Computed values

orthorhombic InGaAlSb3 [Imm2], +1% uniaxial deformation along [001]; PET-MAD-S 1.6 (machine-learned potential); volume 31.2 Å³ per atom
monoclinic La4PdNiO8 [C2/m], at 1.5 GPa; PBE (remark: not the ground state); volume 14.7 Å³ per atom
GeSi2O6 [C2]; PET-OMat-S (machine-learned potential); volume 13.6 Å³ per atom
orthorhombic germanium monosulfide [Cmcm]; LDA; volume 18.4 Å³ per atom [observed: GeS (Pnma): volume 20.48 Å³/atom (diffraction)]
tetragonal NbWCr2N2 [P4/nmm], under biaxial strain of -1.5% in the (100) plane; PBEsol; volume 10.5 Å³ per atom
tetragonal CdZnTiSe4 [I-4], under biaxial strain of +1.5% in the (001) plane; PBEsol; volume 25.4 Å³ per atom
AuCu I, at 4.5 GPa; EAM (force field) (remark: doubtful: it relaxed to a cell whose proportions differ from the given one's by over 8%); volume 13.8 Å³ per atom [observed: AuCu (P4/mmm) at ambient pressure: volume 14.39 Å³/atom (diffraction)]
BeCd3S2Se2 [P3m1], +1% biaxial strain in the (11-20) plane; PET-OMAD-S (machine-learned potential); volume 23.8 Å³ per atom
rhombohedral IGZO [R3m]; SevenNet-l3i5 (machine-learned potential); volume 12.2 Å³ per atom
tetragonal perovskite sodium tantalate; PBEsol; volume 11.9 Å³ per atom [observed: NaTaO3 (Pnma): volume 11.74 Å³/atom (diffraction)]
orthorhombic SrFe3Sn6 [Cmcm]; PBE; volume 22.1 Å³ per atom
orthorhombic ScVGa2 [Pmmm]; MACE-MPA-0 (machine-learned potential); volume 16.3 Å³ per atom
rhombohedral CdCrTe2 [R3m]; PET-OMat-S (machine-learned potential); volume 33.2 Å³ per atom
stishovite (silica); PBE; volume 8.0 Å³ per atom [observed: volume 7.76 Å³/atom (diffraction)]
tetragonal Ge4S2SeTe [I-4m2]; LDA; volume 21.0 Å³ per atom
hexagonal Ta2NbN3 [P-6]; PBE; volume 11.6 Å³ per atom
monoclinic In3V3N8 [Pm], under biaxial strain of +2.4% in the (001) plane; PBE; volume 15.2 Å³ per atom
GdMnO3 [R-3c]; PBE (remark: not the ground state); volume 11.6 Å³ per atom [observed: GdMnO3 (Pnma): volume 11.59 Å³/atom (diffraction)]
orthorhombic Tl2FeO2 [Ibam]; PBE+U; volume 21.9 Å³ per atom
In3Al3N5P [P3m1], +1.5% biaxial strain in the (0001) plane; PET-MAD-S 1.6 (machine-learned potential); volume 14.6 Å³ per atom
tetragonal Sr2TiSnO6 [I4/m], -0.75% uniaxial deformation along [001]; LDA; volume 12.2 Å³ per atom
trigonal Y2AlN3 [P-3m1], at 8 GPa; r²SCAN+rVV10; volume 12.0 Å³ per atom
cubic SrHfO3 [Pm-3m]; PET-OMAD-S+D3(BJ) (machine-learned potential); volume 13.5 Å³ per atom
hexagonal lithium carbonate [P63/mmc]; PET-OMAD-S+D3(BJ) (machine-learned potential); volume 9.2 Å³ per atom [observed: Li2CO3 (C2/c): volume 9.73 Å³/atom (diffraction)]